First-principles data

With PBE, we obtain for tetragonal MnCuAs (P4/nmm, No. 129) a lattice constant a of 3.680 angstrom, a length of lattice vector c of 6.439 angstrom, a density of 7.366 g/cc and a mean nearest-neighbour (NN) spacing of 2.463 angstrom. When MnCuAs (P4/nmm) is measured, a = 3.82, c = 6.318 Å (film, X-ray diffraction).